Computed values

VInSr2S6 (Pmm2) / PBEsol (remark: without LO-TO splitting) / highest-frequency Γ mode without LO–TO splitting: 450 cm^-1
wurtzite BP (P63mc), +1% biaxial strain in the (0001) plane, other dimensions held / LDA (remark: without LO-TO splitting) / highest-frequency Γ mode without LO–TO splitting: 804 cm^-1; vs experiment: unstrained BP (zinc blende, F-43m): highest zone-centre phonon = 794 cm⁻¹ (300 K, Raman scattering)
Ga3PSb2 (I-4m2) / RPBE (remark: without LO-TO splitting) / highest-frequency Γ mode without LO–TO splitting: 298 cm^-1
ZrN (P63/mmc), (0001) in-plane biaxial strain of -1.5% / PBE (remark: without LO-TO splitting) / highest-frequency Γ mode without LO–TO splitting: 620 cm^-1
PdBi2 (I4/mmm) / LDA (remark: without LO-TO splitting) / highest-frequency Γ mode without LO–TO splitting: 109 cm^-1
ZrAg2BaTe4 (Cmm2), uniaxial [100] strain of +1% / PBE (remark: without LO-TO splitting) / highest-frequency Γ mode without LO–TO splitting: 230 cm^-1
HfZr4O10 (R-3m) / MACE-MPA-0 (machine-learned potential) (remark: without LO-TO splitting) / highest-frequency Γ mode without LO–TO splitting: 631 cm^-1
AlIn5Sb6 (Cm) / PBE (remark: without LO-TO splitting) / highest-frequency Γ mode without LO–TO splitting: 282 cm^-1
anatase TiO2 (I41/amd), uniaxial [001] strain of +1% / GFN1-xTB (tight binding) (remark: without LO-TO splitting) / highest-frequency Γ mode without LO–TO splitting: 539 cm^-1; vs experiment: unstrained TiO2 (anatase, I41/amd): highest zone-centre phonon = 639 cm⁻¹ (powder, Raman)
Sn8AuNi (C222) / MACE-MPA-0 (machine-learned potential) (remark: without LO-TO splitting) / highest-frequency Γ mode without LO–TO splitting: 159 cm^-1
GaAl3As3Bi (R3m) / PBEsol (remark: without LO-TO splitting) / highest-frequency Γ mode without LO–TO splitting: 360 cm^-1
Zn2HgCd2S5 (Cm) / PET-MAD-S 1.6 (machine-learned potential) (remark: without LO-TO splitting) / highest-frequency Γ mode without LO–TO splitting: 316 cm^-1
WZrTi2Si4 (Pm) / PET-OMat-S (machine-learned potential) (remark: without LO-TO splitting) / highest-frequency Γ mode without LO–TO splitting: 440 cm^-1
Ti3YN4 (Pm-3m) / PBE (remark: without LO-TO splitting) / highest-frequency Γ mode without LO–TO splitting: 679 cm^-1
HfSnSi2O8 (I-4m2) / SevenNet-l3i5 (machine-learned potential) (remark: without LO-TO splitting) / highest-frequency Γ mode without LO–TO splitting: 968 cm^-1
AlInSc2N4 (C2/m) / PET-OMat-S (machine-learned potential) (remark: without LO-TO splitting) / highest-frequency Γ mode without LO–TO splitting: 632 cm^-1
Sr6CN2Se (P4/mmm) / r2SCAN (remark: without LO-TO splitting) / highest-frequency Γ mode without LO–TO splitting: 471 cm^-1
HgCd2S3 (Imm2) / Stillinger-Weber (force field) (remark: without LO-TO splitting) / highest-frequency Γ mode without LO–TO splitting: 374 cm^-1
BN (P63/mmc), under biaxial strain of +2% in the (0001) plane, other dimensions fixed / r2SCAN+rVV10 (remark: without LO-TO splitting) / highest-frequency Γ mode without LO–TO splitting: 1266 cm^-1; vs experiment: unstrained BN (hexagonal, AA' stacking, P63/mmc): highest zone-centre phonon = 1367 cm⁻¹ (infrared spectroscopy)
Sn2CdO5 (Cmcm) / MACE-MPA-0 (machine-learned potential) (remark: without LO-TO splitting) / highest-frequency Γ mode without LO–TO splitting: 690 cm^-1
TiZrPb2O6 (P4mm) / PBEsol (remark: without LO-TO splitting) / highest-frequency Γ mode without LO–TO splitting: 783 cm^-1
W5Ti2 (Fmmm) / EAM (force field) (remark: without LO-TO splitting) / highest-frequency Γ mode without LO–TO splitting: 274 cm^-1
Sb2Se2Te (R-3m), under biaxial strain of +2% in the (0001) plane, other dimensions fixed / LDA (remark: without LO-TO splitting) / highest-frequency Γ mode without LO–TO splitting: 182 cm^-1
CuOsYLu (F-43m) / PBEsol (remark: without LO-TO splitting) / highest-frequency Γ mode without LO–TO splitting: 184 cm^-1